| formula | symmetry | case | experimental value | method | remark | result |
|---|---|---|---|---|---|---|
| GaAl4Sb5 (gallium aluminum antimonide) | Cm | -1.2% biaxial strain in the (100) plane | - | DFT-LDA | - | electron effective mass m* 0.16 m₀ |
| Pt2Ni2GeSi3 | Pm | -0.8% biaxial strain in the (100) plane | - | PET-OMat-S (machine-learned potential) | - | mean atomic volume 14.1 Å³/atom |
| As2Se3 (diarsenic triselenide) | - | sheet, -0.8% uniaxial strain along a shortest lattice vector | - | GGA-PBEsol | without LO-TO splitting | top zone-centre optical mode 289 1/cm |
| NbSTe | P-6m2 | on the lattice of ReSTe | - | DFT-LDA | - | mean density of states in a window of roughly ±0.2 eV centred on E_F 1.096 states/eV per atom |
| PtNiSi (platinum nickel silicide) | P3m1 | - | - | GGA-PBE | - | mean density of states in a window of roughly ±0.2 eV centred on E_F 0.399 states/eV per atom; direction-averaged Drude plasma frequency 5.162 eV; ω_p (basal plane) 5.284 eV; ω_p ∥ c 4.910 eV; product of resistivity and electron mean free path, averaged over directions 11.78 10⁻¹⁶ Ω m²; ρλ perpendicular to the c-axis 11.92 10⁻¹⁶ Ω m² |
| Al2InGaS6 (aluminum indium gallium sulfide) | R3 | at 6 GPa | - | GGA-PBEsol | - | lattice constant a 6.086 Å; cell parameter along the c axis 16.31 Å; ρ_calc 4.103 g/cc; mean nearest-neighbour (NN) spacing 2.356 Å; ⟨d⟩ from the S site to its 4 NNs 2.433 Å |
| Ti3WSi3Ge | Pm | - | - | r2SCAN meta-GGA | - | calculated band gap 0.00 eV |
| Cr2MoO9 (chromium molybdenum oxide) | Cmmm | - | - | SevenNet-l3i5 (machine-learned potential) | without LO-TO splitting | top zone-centre optical mode 731 1/cm |
| GeSi2O6 | C2 | -2% uniaxial strain along [100] | - | GGA-PBE | - | calculated band gap 4.46 eV |
| HfSiO4 (hafnium(IV) silicate) | Cmmm | - | HfSiO4 (amorphous): band gap = 6.0 eV | WC | - | calculated band gap 1.78 eV |
| AlAg | R-3m | - | - | EAM (force field) | doubtful: it relaxed to a cell whose proportions differ from the given one's by over 8%; without LO-TO splitting | top zone-centre optical mode 265 1/cm |
| In6Te3SeS2 | - | sheet | - | r2SCAN meta-GGA | doubtful | E_vac − E_CBM 4.06 eV |
| hexagonal close-packed elemental magnesium | - | - | - | GGA-PBE | doubtful | average Fermi velocity 9.240 10⁵ m/s |
| TiWO5 (titanium tungsten oxide) | Amm2 | +2.4% biaxial strain in the (001) plane | - | r2SCAN meta-GGA | doubtful | mean density of states in a window of roughly ±0.2 eV centred on E_F 0.053 states/eV per atom; E_strain 23.61 meV/atom |
| B2 PdMg | - | - | volume = 15.19 Å³/atom (diffraction) | GGA-PBE | - | mean atomic volume 16.2 Å³/atom |
| TiVC2 (titanium vanadium carbide) | R-3m | -3% biaxial strain in the (11-20) plane | - | GGA-PBE | - | lattice constant a 2.942 Å; cell parameter along the c axis 14.28 Å; ρ_calc 5.588 g/cc; mean nearest-neighbour (NN) spacing 2.044 Å; minimum first-shell distance around C 2.030 Å; maximum distance from C to its first-shell neighbors 2.131 Å |